Simulation summary

I substituting for S (site 2 of 4) in HgZnS2 (space group P2) (8.33% I) was studied in r2SCAN, where its lattice constant a equals 7.025 Å, its lattice constant b equals 3.892 Å, its lattice constant c equals 9.304 Å, its mean distance from the doped site to its 4 nearest neighbours equals 2.951 Å and its change in volume per atom equals 3.760 %.

Within PBEsol, Cd2ZnS2Se (space group P3m1) is found to have a lattice constant a of 4.053 Å and a lattice constant c of 20.21 Å.

MgSn3O4 (space group I4mm) was studied in PBE+D3(BJ), where its lattice constant a equals 5.423 Å, its lattice constant c equals 9.193 Å, its density equals 5.460 g/cm³, its mean distance to the nearest neighbour equals 2.087 Å and its mean spacing of the layers equals 4.596 Å.

Within r2SCAN, NaPt3B (space group P6/mmm) is found to have a lattice constant a of 5.559 Å and a lattice constant c of 5.523 Å. When NaPt3B (P6/mmm) is measured, a = 5.547, c = 5.504 Å (diffraction).

Within r2SCAN, a substitutional Cd impurity at the In site (next to 3 As and 1 Sb) in InAlSbAs (space group P3m1) (1 in 9) is found to have a lattice constant a of 4.289 Å, a lattice constant c of 21.58 Å, a mean distance from the doped site to its 4 nearest neighbours of 2.672 Å and a change in volume per atom of -0.840 %.

Within PBEsol, a substitutional Ag impurity at the Mg site (site 2 of 2) in MgTiGeO5 (space group Amm2) (1 in 6) is found to have a lattice constant a of 9.970 Å, a lattice constant b of 3.659 Å, a lattice constant c of 9.856 Å, a mean distance from the doped site to its 6 nearest neighbours of 2.269 Å and a change in volume per atom of 1.668 %.

A substitutional O impurity at the N site (site 1 of 3) in Al4N3P (space group Pm) (under +1.5% of biaxial strain in the (001) plane (on the ordered crystal's own axes), 1 in 12) was studied in PBE, where its lattice constant a equals 5.407 Å, its lattice constant b equals 3.349 Å, its lattice constant c equals 5.770 Å, its mean distance from the doped site to its 4 nearest neighbours equals 2.046 Å and its change in volume per atom equals 0.660 %.

NbMoN2 (space group Pmm2) was studied in r2SCAN, where its lattice constant a equals 2.855 Å, its lattice constant b equals 2.908 Å and its lattice constant c equals 5.036 Å.

A substitutional Cd impurity at the In site (site 2 of 2) in In2GaAlO6 (space group R3) (1 in 8) was studied in PBEsol, where its lattice constant a equals 5.181 Å, its lattice constant c equals 14.10 Å, its mean distance from the doped site to its 6 nearest neighbours equals 2.277 Å and its change in volume per atom equals 0.490 %.

SrNi2Ge2 (space group I4/mmm) was studied in PBEsol, where its lattice constant a equals 4.132 Å, its lattice constant c equals 10.16 Å, its density equals 6.705 g/cm³, its mean distance to the nearest neighbour equals 2.530 Å and its shortest distance between two atoms equals 2.351 Å. Measurements on SrNi2Ge2 (I4/mmm) find a = 4.178, c = 10.252 Å (ThCr2Si2 type, polycrystal, powder X-ray diffraction).

Mo2AsP (space group Pmn21) was studied in PBE, where its lattice constant a equals 3.310 Å, its lattice constant b equals 5.899 Å, its lattice constant c equals 6.364 Å, its density equals 7.959 g/cm³, its mean distance to the nearest neighbour equals 2.488 Å and its shortest distance between two atoms equals 2.451 Å.

Within PBE, AgCuAl2 (space group Cm) is found to have a lattice constant a of 9.062 Å, a lattice constant b of 3.019 Å, a lattice constant c of 4.582 Å, a density of 6.077 g/cm³, a mean distance to the nearest neighbour of 2.657 Å and a β of the conventional cell of 100.6 °.

BST 50/50 (space group R3m) was studied in PBEsol, where its lattice constant a equals 5.578 Å and its lattice constant c equals 13.70 Å.

Within PBEsol, GeSi3O8 (space group Cmmm) is found to have a lattice constant a of 5.987 Å, a lattice constant b of 6.033 Å, a lattice constant c of 5.474 Å, a density of 4.785 g/cm³, a mean distance to the nearest neighbour of 1.783 Å and a mean distance from Ge to its 6 nearest neighbours of 1.872 Å.

Within r2SCAN, a substitutional Sb impurity at the Nb site in Hf2Ti2NbN5 (space group R3m) (1 in 4) is found to have a lattice constant a of 3.130 Å, a lattice constant c of 38.37 Å, a mean distance from the doped site to its 6 nearest neighbours of 2.298 Å and a change in volume per atom of 2.074 %.

Within PBE+D3(BJ), Sb substituting for Mo (next to 6 Se) in Mo2SSe3 (space group P3m1) (1 in 8) is found to have a lattice constant a of 3.318 Å, a lattice constant c of 12.42 Å, a mean distance from the doped site to its 6 nearest neighbours of 2.671 Å and a change in volume per atom of 3.484 %.

A substitutional Cd impurity at the Ag site (next to 6 Ag and 6 In) in AgIn (space group Pm) (20% Cd) was studied in r2SCAN, where its lattice constant a equals 6.287 Å, its lattice constant b equals 4.542 Å, its lattice constant c equals 8.422 Å, its mean distance from the doped site to its 12 nearest neighbours equals 3.154 Å and its change in volume per atom equals 4.145 %.

ilmenite sodium metaantimonate (space group R-3) was studied in r2SCAN, where its lattice constant a equals 5.311 Å, its lattice constant c equals 15.85 Å, its density equals 4.960 g/cm³, its mean distance to the nearest neighbour equals 2.050 Å and its mean distance from Na to its 6 nearest neighbours equals 2.417 Å. Experimentally, it has a = 5.301, c = 15.932 Å (brizziite) and a density of 4.82 g/cm³ (brizziite, specific gravity).

Within rev-vdW-DF2, a substitutional Fe impurity at the Sn site in HfSnS2Se2 (space group P3m1) (1 in 4) is found to have a lattice constant a of 3.694 Å, a lattice constant c of 12.03 Å, a mean distance from the doped site to its 6 nearest neighbours of 2.453 Å and a change in volume per atom of -3.051 %.

CeRu2Si2 (space group I4/mmm) was studied in PBEsol, where its lattice constant a equals 4.154 Å and its lattice constant c equals 9.602 Å. Measurements on CeRu2Si2 (I4/mmm) find a = 4.197, c = 9.797 Å (body-centred tetragonal ThCr2Si2 type, diffraction).

Within LDA, Cd2HgS2Se (space group Cm) is found to have a lattice constant a of 13.73 Å, a lattice constant b of 4.146 Å and a lattice constant c of 5.849 Å.

CdZn2S2Se (space group P3m1) was studied in PBEsol, where its lattice constant a equals 3.935 Å and its lattice constant c equals 9.852 Å.

Within PBE, Pt2Pd3 (space group Immm) is found to have a lattice constant a of 2.785 Å, a lattice constant b of 3.964 Å, a lattice constant c of 13.93 Å, a density of 15.33 g/cm³, a mean distance to the nearest neighbour of 2.780 Å and a shortest distance between two atoms of 2.774 Å.

IrPt2Ni5Si8 (space group Pm) was studied in PBEsol, where its lattice constant a equals 7.793 Å, its lattice constant b equals 3.410 Å and its lattice constant c equals 7.795 Å.

A substitutional N impurity at the C site in Ta2GaC MAX phase (1 in 8) was studied in PBEsol, where its lattice constant a equals 3.094 Å, its lattice constant c equals 13.49 Å, its mean distance from the doped site to its 6 nearest neighbours equals 2.163 Å and its change in volume per atom equals -0.206 %.

Within PBE, h-magnesium monoxide is found to have a lattice constant a of 3.522 Å, a lattice constant c of 4.237 Å, a density of 2.940 g/cm³, a mean distance to the nearest neighbour of 2.034 Å and a shortest distance between two atoms of 2.034 Å. As measured, MgO (Fm-3m) has a density of 3.5 g/cm³ (theoretical density).

Within PBEsol, Ge9Si (space group Cm) is found to have a lattice constant a of 6.926 Å, a lattice constant b of 20.00 Å and a lattice constant c of 4.009 Å.

Al substituting for Si (site 6 of 7) in 21R-SiC (space group R3m) (4.76% Al) was studied in PBE, where its lattice constant a equals 3.103 Å, its lattice constant c equals 53.30 Å, its mean distance from the doped site to its 4 nearest neighbours equals 1.993 Å and its change in volume per atom equals 0.793 %.

SnGeSeTe (space group Pmn21) was studied in rev-vdW-DF2, where its lattice constant a equals 4.154 Å, its lattice constant b equals 11.42 Å and its lattice constant c equals 4.713 Å.

Within PBE, rock-salt silver monochloride is found to have a lattice constant a of 5.610 Å, a density of 5.391 g/cm³, a mean distance to the nearest neighbour of 2.805 Å and a shortest distance between two atoms of 2.805 Å. In the lab, it shows a = 5.55 Å (cubic) and a density of 5.56 g/cm³ (single crystal, 293 K).

zinc-blende HgSe (space group F-43m) was studied in LDA, where its lattice constant a equals 6.086 Å, its density equals 8.238 g/cm³, its mean distance to the nearest neighbour equals 2.635 Å and its mean distance from Se to its 4 nearest neighbours equals 2.635 Å. As measured, HgSe (F-43m) has a = 6.08 Å (zincblende) and a density of 8.21 g/cm³ (cubic, 298 K).

Y substituting for Sc in Sc3Al (space group P63/mmc) (8.33% Y) was studied in r2SCAN, where its lattice constant a equals 6.371 Å, its lattice constant c equals 5.063 Å, its mean distance from the doped site to its 12 nearest neighbours equals 3.189 Å and its change in volume per atom equals 2.146 %.